DFT results

1. BiPtS (No. 198): r2SCAN bulk modulus B<sub>0</sub> 105 GPa
2. NdBi<sub>3</sub>S<sub>6</sub> (No. 11): r2SCAN+rVV10 bulk modulus B<sub>0</sub> 48 GPa
3. Mg<sub>4</sub>Pt<sub>2</sub>Ag (No. 166): r2SCAN bulk modulus B<sub>0</sub> 88 GPa
4. LuCu<sub>6</sub>In<sub>6</sub> (No. 71): r2SCAN bulk modulus B<sub>0</sub> 99 GPa
5. SrMnCl<sub>4</sub> (No. 13): r2SCAN+U+rVV10 bulk modulus B<sub>0</sub> 39 GPa
6. Sr<sub>2</sub>W<sub>2</sub>N<sub>5</sub> (No. 12): r2SCAN bulk modulus B<sub>0</sub> 114 GPa
7. C54 TiSi2 (Fddd): PBEsol bulk modulus B<sub>0</sub> 153 GPa; vs experimental value: bulk modulus 148.9 GPa (single crystal, Hill average of Nakamura's measured elastic constants)
8. GaAlSe<sub>3</sub> (No. 9): r2SCAN bulk modulus B<sub>0</sub> 35 GPa